DFT results

With LAK, we obtain for Sr2HfZrO6 [Fm-3m] (pressure: 3 GPa) a volume of 14.1 Å³/atom.

With SevenNet-l3i5 (machine-learned potential), we obtain for RbCuScN2 [P-4m2] (uniaxially strained by +3% along [100]) a volume of 19.4 Å³/atom.

With GGA-PBE, we obtain for GdVO4 [I41/amd] (+2% biaxial strain in the (110) plane) a volume of 14.3 Å³/atom. Experiment gives unstrained GdVO4 (I41/amd) a volume of 13.63 Å³/atom (diffraction).

Calculations on epsilon-Ti2N [P42/mnm] (under biaxial strain of -0.5% in the (001) plane) with PET-OMat-S (machine-learned potential) yield a volume of 12.3 Å³/atom. Experimentally, unstrained Ti2N (P42/mnm) has a volume of 12.37 Å³/atom (diffraction).

With GGA-PBEsol, we obtain for tetragonal SrSnO3 [I4/mcm] a volume of 13.3 Å³/atom. In experiments on SrSnO3 (Pnma), the volume is 13.13 Å³/atom (diffraction).

With PBE+D3(BJ), we obtain for ReWS2Se2 [P-6m2] a volume of 18.1 Å³/atom.

Calculations on YSc2N3 [C2/m] (-1.5% uniaxial strain along [010]) with DFT-LDA yield a volume of 11.8 Å³/atom.

Calculations on ordered AlP0.25As0.75 [Cm] (Cm ordering, 42% unlike pairs) with GGA-PBE yield a volume of 22.8 Å³/atom.

With vdW-DF, we obtain for Mg2AsBr [R3m] a volume of 30.9 Å³/atom.

With DFT-LDA, we obtain for rock-salt NbC [Fm-3m] a volume of 10.8 Å³/atom. Experiment gives it a volume of 11.16 Å³/atom (diffraction).

Calculations on dyscrasite (Ag3Sb) [Pmm2] (under biaxial strain of +0.5% in the (001) plane) with GGA-PBEsol yield a volume of 18.9 Å³/atom. In experiments on unstrained Ag3Sb (Pmm2), the volume is 18.93 Å³/atom (diffraction).

With PET-OMAD-S (machine-learned potential), we obtain for V2WMoSi8 [Cmm2] a volume of 12.9 Å³/atom.

With PET-MAD-S 1.6+D3(BJ) (machine-learned potential), we obtain for KAu3S2 [C2/m] (under biaxial strain of -0.75% in the (001) plane) (remark: doubtful: it relaxed to a cell whose proportions differ from the given one's by over 8%) a volume of 24.0 Å³/atom.

With PBE+D3(BJ), we obtain for ordered W0.5Mo0.5Se2 [P-3m1] (under biaxial strain of +4.5% in the (0001) plane) a volume of 21.3 Å³/atom.

With BLYP, we obtain for LiAuSe [P63/mmc] a volume of 22.8 Å³/atom.

With MACE-MPA-0 (machine-learned potential), we obtain for Co2PtAl [Pmmm] (under biaxial strain of +1.6% in the (100) plane) a volume of 13.1 Å³/atom.

With SevenNet-0 (machine-learned potential), we obtain for HfPbO4 [P-4m2] (pressure: 5 GPa) a volume of 12.1 Å³/atom.

Calculations on FeSi-type RuSi with PET-OMat-S (machine-learned potential) yield a volume of 13.3 Å³/atom.

With GGA-PBE, we obtain for VMoCo2Si2 [P-4m2] (pressure: 1.5 GPa) a volume of 13.6 Å³/atom.

With GGA-PBE, we obtain for InYAl2N4 [Pmm2] a volume of 13.0 Å³/atom.

With GGA-PBE, we obtain for Y2Co12Ge7 [P-6] a volume of 13.5 Å³/atom.

Calculations on YAlO3 [R-3c] (pressure: 2 GPa) with PET-MAD-S 1.6 (machine-learned potential) yield a volume of 10.0 Å³/atom. Experiment gives YAlO3 (P63/mmc) at ambient pressure a volume of 12.34 Å³/atom (diffraction).

Calculations on As2SiTeO8 [Pm] with rev-vdW-DF2 yield a volume of 14.8 Å³/atom.

With r²SCAN, we obtain for LaPt [Cmcm] a volume of 25.3 Å³/atom.

With GGA-PBEsol, we obtain for GePbCSn [P3m1] a volume of 21.7 Å³/atom.

Calculations on rhombohedral BiFeO3 [R3c] with GGA-PBE yield a volume of 12.8 Å³/atom. In experiments on it, the volume is 12.40 Å³/atom (10 K, diffraction).

With SevenNet-l3i5 (machine-learned potential), we obtain for Pb2BiNbO6 [I4/m] a volume of 15.4 Å³/atom.

With r²SCAN, we obtain for LiNbS3 [R3c] a volume of 19.5 Å³/atom.

With PET-MAD-S 1.6+D3(BJ) (machine-learned potential), we obtain for CdCl2 [R-3m] a volume of 24.7 Å³/atom. In experiments on it, the volume is 24.94 Å³/atom (diffraction).

With GGA-PBEsol, we obtain for ordered HgTe0.5S0.5 [P4/mmm] (pressure: 1 GPa) a volume of 23.7 Å³/atom.

With GGA-PBEsol, we obtain for LiVS2 [C2/m] a volume of 14.5 Å³/atom. When LiVS2 (P-3m1) is measured, the volume is 15.19 Å³/atom (diffraction).

Calculations on DyNi4P2 [P42/mnm] with GGA-PBE yield a volume of 12.9 Å³/atom.